formula	symmetry	case	experimental value	theory	remark	result
cubic lithium hydride	Fm-3m, no. 225	on the r2SCAN structure	volume = 8.16 Å³/atom (diffraction)	AFQMC	in a supercell of 32 atoms, carried to the infinite crystal by the RPA	average volume per atom 8.1 Å³ per atom
hexagonal Zn2Mo3O8	P6_3mc, no. 186	-	smallest direct gap = 1.9 eV (single crystal, photoelectrochemical photocurrent spectrum)	PBE	-	theoretical lowest direct bandgap 1.70 eV
cubic Co2MnGe	Fm-3m, no. 225	-	-	PBE0	-	average volume per atom 12.6 Å³ per atom
SbO2	Pna21	-	band gap = 3.26 eV (powder, UV-vis absorption at room temperature)	HSE06	-	theoretical lowest direct bandgap 3.34 eV
Cs2CdGe3Se8	P212121	-	-	RPBE	it relaxed far from the starting structure	ΔEf -0.64 eV atom⁻¹
orthorhombic KGaSnSe4	I222, no. 23	-	KGaSnSe4 (γ, cubic, Pa-3): band gap = 2.1 eV	r²SCAN0	-	theoretical lowest direct bandgap 3.76 eV
hexagonal K3SmGa3B12S12I	P6_322, no. 182	-	a = 12.921, c = 9.318 Å (293 K, diffraction)	RPBE	-	a 13.227 angstrom; lattice parameter c 9.500 angstrom
hexagonal Bi3(TeO6)(BO3)	P6_3, no. 173	-	a = 8.751, c = 5.898 Å (293 K, diffraction)	r²SCAN+D3	-	a 8.757 angstrom; lattice parameter c 5.833 angstrom
Hg3AsS4Br	P63mc	-	-	HSEsol	-	theoretical lowest direct bandgap 2.61 eV
tetragonal BaCuSeF	P4/nmm, no. 129	-	a = 4.239, c = 9.122 Å	revPBE	-	a 4.301 angstrom; lattice parameter c 9.338 angstrom
trigonal caesium antimony bromide	P-3m1, no. 164	-	a = 7.902, c = 9.712 Å (layered vacancy-ordered perovskite, 300 K, powder XRD)	r2SCAN	-	a 7.983 angstrom
orthorhombic Pb2(VO)3(SeO3)5	Pnma, no. 62	-	-	PBE+D3	D3 may have made this false	local spin moment on V 0.65 Bohr magnetons
hexagonal chromium gallium carbide	P6_3/mmc, no. 194	-	-	LAK	in its own antiferromagnetic order	net spin moment 0.00 μB per atom
fluorite-type lutetium dihydride	Fm-3m, no. 225	-	volume = 10.62 Å³/atom (diffraction)	MS2	-	average volume per atom 10.3 Å³ per atom
h-YMO	P6_3cm, no. 185	-	ordered moment = 3 μB (hexagonal ferroelectric, for Mn, neutron diffraction)	optB86b-vdW	-	local spin moment on Mn 3.05 Bohr magnetons
gamma-Si3N4	Fd-3m	-	formation enthalpy = -776 kJ/mol (powder, oxide melt drop solution calorimetry)	revTPSS	-	ΔEf -1.08 eV atom⁻¹